With PBE+D3(BJ), we obtain for Al₂SeS (P6̄m2) a conduction-band effective mass of 0.51 mₑ.
With GGA-PBE, we obtain for WNi₂CoO₆ (R3) (P = 6 GPa) a highest spin magnetic moment among all atomic sites of 2.357 μB.
Calculations on TaAlO₄ (C2/m) (under biaxial strain of +1.5% in the (001) plane, other dimensions fixed) with GGA-PBE yield a calculated band gap of 4.03 eV.
Calculations on RbNi2As2 (I4/mmm) with GGA-PBE yield a lowest q = 0 optical phonon frequency ν_opt (minus sign if imaginary) of 51.63 cm^-1.
Calculations on ZnSiP₂ (R3m) with GGA-PBEsol yield a crystallographic density D_x of 3.411 g/cm^3, an avg. NN distance r_NN of 2.246 Å, a cell parameter a of 3.774 Å, a c of 18.40 Å and a mean radius of the first coordination shell around the phosphorus site of 2.334 Å. When ZnSiP2 (I-42d) is measured, the density is 3.39 g/cm³ (X-ray).
With SevenNet-l3i5 (machine-learned potential), we obtain for CaZnSn2O6 (R3) an elastic tensor component C44 of 29.41 GPa, a polycrystalline Poisson's ratio ν (Hill average) of 0.325, a polycrystalline longitudinal sound velocity of 5.450 km s⁻¹, a shear sound speed (polycrystalline) of 2.773 km s⁻¹ and a Debye temperature Θ_D from the average sound velocity of 394.2 K.
Calculations on HfSeN₂S (I4̄m2) with GGA-PBEsol (remark: doubtful) yield a formation energy of -0.16 eV/atom.
Calculations on TaN (P6₃/mmc) with PET-OMat-S (machine-learned potential) yield a volume per atom of 10.9 Å^3/atom. When TaN (P6/mmm) is measured, the volume is 11.28 Å³/atom (diffraction).
With PET-OMat-S (machine-learned potential), we obtain for MoHfN₂ (P6̄m2) a formation energy of -0.96 eV/atom.
Calculations on InScYN₃ (P3m1) (shear strain of +2.4% between the [112̄0] and [0001] directions) with GGA-PBE yield a strain energy per atom of 1.858 meV atom⁻¹ and a shear stress τ of 1.881 GPa.
With GGA-PBE, we obtain for TaO₄ (P4/mcc) an average DOS within approximately ±0.4 eV of the Fermi level of 0.207 states/eV per atom.
Calculations on Sn₂PbSSe₂ (P3̄m1) (biaxially strained by -2.4% in the (112̄0) plane) with PET-OMat-S (machine-learned potential) yield a strain energy per atom of 8.577 meV atom⁻¹ and an average in-plane stress (tensile positive) of -2.144 GPa.
Calculations on GeSi₂N₄ (P2₁/m) (+2% uniaxial deformation along [010], cell otherwise fixed) with GGA-PBEsol (remark: doubtful) yield a strain energy per atom of 6.371 meV atom⁻¹.
Calculations on BaCoFeAs2 (I-4m2) (-1% biaxial strain in the (001) plane) with GGA-PBE yield an average DOS within approximately ±0.2 eV of the Fermi level of 0.562 states/eV per atom, a strain energy per atom of 2.058 meV atom⁻¹ and an average in-plane stress (tensile positive) of -1.505 GPa.
Calculations on Sc3AlGaN5 (Imm2) (+0.75% biaxial strain in the (010) plane) with r²SCAN (remark: without LO-TO splitting) yield a highest optical phonon frequency at Γ of 685 cm^-1.
Calculations on cassiterite (SnO₂) (shear strain of +0.75% between the [100] and [001] directions) with rigid-ion Morse (force field) yield a strain energy per atom of 0.264 meV atom⁻¹ and a shear stress τ of 0.941 GPa.
Calculations on Au₂Na₄CTe (Amm2) with GGA-PBEsol yield a volume per atom of 23.6 Å^3/atom.
Calculations on Cu₃TeS₃Cl (R3m) (shear strain of +3% between the [11̄00] and [112̄0] directions) with GGA-PBEsol yield a calculated E_g (direct) of 0.782 eV.
With HSE06@PBE, we obtain for a sheet of InSe a calculated band gap of 2.04 eV.
With GGA-PBEsol, we obtain for GaInN₂ (P4̄m2) (+2% [110] uniaxial strain) an average transverse strain of -0.739 %.
Calculations on LiAlSi (P4/nmm) with SevenNet-l3i5 (machine-learned potential) yield an elastic tensor component C44 of 14.93 GPa, a polycrystalline Poisson's ratio ν (Hill average) of 0.305, a polycrystalline longitudinal sound velocity of 5.436 km s⁻¹, a shear sound speed (polycrystalline) of 2.878 km s⁻¹ and a Debye temperature Θ_D from the average sound velocity of 365.6 K.
Calculations on GeSi₂ (Imm2) (P = 0.5 GPa) with r2SCANh yield a calculated E_g (direct) of 1.746 eV.
Calculations on InLiTe₂ (P4/mmm) with GGA-PBEsol yield a crystallographic density D_x of 5.964 g/cm^3 and an avg. NN distance r_NN of 2.945 Å. When InLiTe2 (tetragonal, I-42d) is measured, the density is 4.87 g/cm³.
Calculations on InAlAsSb (Pmm2) (at 2 GPa) with vdW-DF-cx yield a volume per atom of 22.7 Å^3/atom.